gallium antimonide, on the lattice of AlSb | DFT-PBE | mean distance to the closest neighbouring atom 2.699 Å | average distance from the Ga site to its 4 nearest neighbors 2.699 Å
SnSe, sheet, +1% biaxial strain in its plane | DFT-PBEsol (remark: doubtful: the k-points may have missed a band edge, or a crossing of bands) | conduction band minimum below the vacuum level 3.54 eV
rhombohedral ScZnAlO4 [No. 160], -3% biaxial strain in the (0001) plane | AM05 | calculated VBM–CBM gap 3.18 eV
monoclinic ordered K0.5Li3.5NiO3 [No. 12] | PBE+U | formation energy per atom -1.73 eV atom⁻¹
trigonal Zn3SeTe2 [No. 156] | Stillinger-Weber (force field) | cell volume per atom 26.5 A^3/atom
cubic HfPd5 [No. 216], at 2.5 GPa | DFT-PBE | cell volume per atom 16.2 A^3/atom
cubic Sr2SbPO6 [No. 225] | DFT-r2SCAN | cell volume per atom 12.3 A^3/atom
monoclinic CdHg2S3 [No. 8] | DFT-PBEsol | unit-cell edge length a 7.192 Å | b 12.45 Å | lattice parameter c 7.187 Å | calculated density 6.675 g/cm^3 | mean distance to the closest neighbouring atom 2.537 Å | conventional-cell β 109.5 deg
orthorhombic NbWTe4 [No. 31], +2.4% biaxial strain in the (100) plane | PBE+D3(BJ) (remark: doubtful) | total energy per atom referenced to zero strain 10.03 meV/atom
tetragonal Nb4CN2 [No. 139], -0.75% biaxial strain in the (001) plane | DFT-r2SCAN | perpendicular strain ε⊥ along the (001) normal 0.387 %
tetragonal LuOs2Si2 [No. 139] | PET-OMat-S (machine-learned potential) | cell volume per atom 16.5 A^3/atom
cubic Pb2TiSnO6 [No. 225], +1% uniaxial strain along [110] | DFT-PBE | calculated density 8.443 g/cm^3 | mean distance to the closest neighbouring atom 2.147 Å | min. Pb–1NN distance 2.782 Å | first-shell Pb bond distance (max.) 2.947 Å | average transverse strain -0.293 %
rhombohedral ZnCdGaSc3O8 [No. 160], on the lattice of ZnCdGaAl3O8 | DFT-PBEsol | hole eff. mass (directional harmonic avg.) 0.951 m₀
rhombohedral BTO [No. 160] | PBEsol+U (remark: doubtful) | cell volume per atom 12.8 A^3/atom [experiment: volume 12.83 Å³/atom (diffraction)]
WGePbO6 [P2] | HSE06@PBE | calculated smallest direct gap 5.209 eV
monoclinic ordered Ga0.75Al0.25As [No. 6] | DFT-PBEsol | unit-cell edge length a 6.939 Å | b 4.015 Å | lattice parameter c 13.21 Å | calculated density 4.836 g/cm^3 | mean distance to the closest neighbouring atom 2.459 Å | conventional-cell β 90.00 deg